Calculated properties

We ran PET-OMAD-S (machine-learned potential) on Ga<sub>2</sub>PdLa (Cmmm, no. 65) (at a pressure of 9 GPa) and found that its V/N is 18.9 Å3/atom. We ran LAK on BiFe<sub>2</sub>ScO<sub>6</sub> (R3, no. 146) and found that its magnetic moment is 0.60 μB per atom. We ran PET-OMat-S (machine-learned potential) on NiCo<sub>2</sub>Rh (Pmm2, no. 25) (uniaxially strained by +1.2% along [010]) and found that its strain energy E<sub>s</sub> is 1.432 meV per atom and its stress along the uniaxial loading direction (positive for tension) is 3.276 GPa. Experiment gives GaN (P63mc) a volume of 11.52 Å³/atom (diffraction). When hexagonal gallium(III) nitride is calculated with revPBE+D3(BJ), the V/N is 11.6 Å3/atom. When NbSeTe (P3m1, no. 156) (+1.5% (0001) biaxial strain) is calculated with DFT-LDA (remark: doubtful), the mean density of states in a window of roughly ±0.4 eV centred on E<sub>F</sub> is 0.758 states/eV per atom. We ran GGA-PBE on Co3Fe (Pm-3m) (remark: not the ground state; doubtful) and found that its V/N is 11.2 Å3/atom. When Pb<sub>2</sub>ZrTiO<sub>6</sub> (PZT 50/50) (Pmm2, no. 25) is calculated with HSE06 hybrid DFT, the calculated electronic band gap is 3.68 eV. In the lab, AlBa3As3 (Cmce) shows a = 19.854 Å (single crystal, 200 K, single-crystal X-ray diffraction, on the paper's own axes). In the lab, unstrained AlBa3As3 (orthorhombic, Cmce) shows a density of 4.87 g/cm³ (200 K, from X-ray cell). We ran GGA-PBEsol on AlBa<sub>3</sub>As<sub>3</sub> (Cmce, no. 64) (+4.5% (001) biaxial strain) and found that its unit-cell edge length a is 20.61 Å, its cell parameter along the b axis is 7.122 Å, its c-axis length is 12.92 Å, its mass density is 4.651 g/cm^3, its mean NN distance is 2.858 Å and its shortest Al–neighbor distance in the first coordination shell is 2.529 Å. We ran PET-OMAD-S (machine-learned potential) on TiHfBa<sub>2</sub>O<sub>6</sub> (Pmm2, no. 25) and found that its V/N is 13.6 Å3/atom. When Al2Pt (Fm-3m) is measured, the formation enthalpy is -252 kJ/mol, or -0.8706 eV/atom (quoted from the de Boer and Pretorius compilations). When fluorite-type Al2Pt (Fm-3m) is calculated with PET-OMat-S (machine-learned potential), the heat of formation is -0.90 eV per atom. We ran PET-MAD-S 1.6+D3(BJ) (machine-learned potential) on 3R-MoS2 (R3m) (-3% biaxial strain in the (0001) plane) and found that its strain energy E<sub>s</sub> is 29.71 meV per atom and its ⟨σ<sub>∥</sub>⟩ (tension positive) is -8.734 GPa. We ran GGA-PBEsol on VHfCN (P3m1, no. 156) and found that its Fermi velocity averaged over the Fermi surface is 4.377 10⁵ m/s.